Computed values

Q: What does PBE+D3(BJ) give for CdTeMoO6 [P-421m] (+2% biaxial strain in the (001) plane) (remark: without LO-TO splitting)?
A: The highest optical phonon frequency at Γ is 940 cm^-1.

Q: What does DFT-LDA give for ordered PbS₀.₅Se₀.₅ [C2/c] (remark: doubtful: the gap is so narrow that the bands may be inverted)?
A: The direction-averaged hole mass mh (harmonic mean) is 0.091 m0.

Q: What does DFT-LDA give for MgGeO2 [Amm2]?
A: The direction-averaged hole mass mh (harmonic mean) is 0.491 m0.

Q: What does rev-vdW-DF2 give for Cl₄PbSn [R3̄m]?
A: The elastic stiffness c33 is 16.13 GPa, the elastic stiffness c44 is 9.60 GPa and the νH is 0.318.

Task: estimate the DFT (PBE) result for Ni2Si [Fm-3m] (on the lattice of Pd2Si).
Answer: near-EF spin polarization 3.35 %

Task: estimate the DFT (PBE) result for lithium iron(II) phosphate (LiFePO₄) [Pnma] (+0.8% biaxial strain in the (100) plane) (remark: not the ground state).
Answer: calculated bandgap energy 0.35 eV

Task: estimate the RPBE result for BiLi₂Na [Fm3̄m].
Answer: ΔHf -0.48 eV per atom

Q: What does DFT (PBEsol) give for HfO₄V [I4̄m2] (spins ferromagnetic)?
A: The mean atomic volume is 12.2 Å³ per atom.

Q: What does DFT-LDA give for YSc3InN5 [Cmcm] (remark: doubtful: it includes the strain energy of another functional's geometry)?
A: The ΔHf is -1.73 eV per atom.

Task: estimate the r2SCAN meta-GGA result for a sheet of WNbS2Te2.
Answer: average DOS within approximately ±0.2 eV of the Fermi level 0.539 states/eV per atom

Q: What does DFT (PBEsol) give for SrPt2As2 [P4/nmm]?
A: The ΔHf is -0.78 eV per atom.

Q: What does DFT (PBEsol) give for Ga₂InP₃ [Cm] (+1.5% uniaxial strain along [100])?
A: The unit-cell edge length a is 14.83 Å, the b-axis lattice constant is 3.922 Å, the c-axis length is 9.400 Å, the ρ is 4.384 g cm⁻³, the average nearest-neighbor distance ⟨dNN⟩ is 2.387 Å and the shortest center-to-vertex distance in the Ga coordination polyhedron is 2.346 Å.

Q: What does HSE06@PBE give for ordered Hf₀.₅Zr₀.₅O₂ [Pmmn] (+2% uniaxial strain along [010])?
A: The calculated bandgap energy is 6.13 eV.

Q: What does DFT (PBEsol) give for indium monobismuthide (InBi) [Fm3̄m]?
A: The ρ is 9.002 g cm⁻³, the average nearest-neighbor distance ⟨dNN⟩ is 3.102 Å, the unit-cell edge length a is 6.205 Å and the average Bi-site bond length (6 nearest neighbors) is 3.102 Å.

Q: What does PET-OMat-S (machine-learned potential) give for Li2MnV3O8 [R3m]?
A: The bulk modulus B0 is 113 GPa.

Task: estimate the MACE-MPA-0+D3(BJ) (machine-learned potential) result for caustic soda (NaOH) [Pbcm] (+1.5% biaxial strain in the (010) plane, other dimensions held) (remark: doubtful: it relaxed to a cell whose proportions differ from the given one's by over 8%).
Answer: energy relative to the unstrained structure 1.453 meV atom⁻¹ and average of the two in-plane principal stresses (tension taken as positive) 1.529 GPa

Task: estimate the DFT (PBE) result for Al₂As₂InP [I4̄m2].
Answer: electron effective mass m* 0.10 m0

Task: estimate the DFT-LDA result for δ-hafnium(III) nitride.
Answer: ΔHf -2.21 eV per atom
Experimentally, HfN (Fm-3m) has a formation enthalpy of -374 kJ/mol (298 K).

Task: estimate the DFT (PBE) result for Al₂LaO₆Y [P4/mmm].
Answer: ΔHf -3.20 eV per atom

Q: What does DFT-LDA give for Na4Cl3Br [Pmmm]?
A: The electron effective mass m* is 0.33 m0.

Task: estimate the PBE+D3(BJ) result for AuITe [P2₁/c] (-3% biaxial strain in the (010) plane).
Answer: mean atomic volume 30.9 Å³ per atom
As measured, unstrained AuITe (P21/c) has a volume of 32.36 Å³/atom (diffraction).

Q: What does DFT (PBE) give for Bi₄Pt [P4/nbm]?
A: The ΔHf is -0.11 eV per atom.

Q: What does DFT-LDA give for Li2TaNbO6 [C2]?
A: The shortest center-to-vertex distance in the Nb coordination polyhedron is 1.938 Å and the longest Nb bond length in the first coordination shell is 2.011 Å.

Q: What does DFT (PBE) give for a 2D slab of SSeW (remark: without LO-TO splitting)?
A: The highest optical phonon frequency at Γ is 409 cm^-1.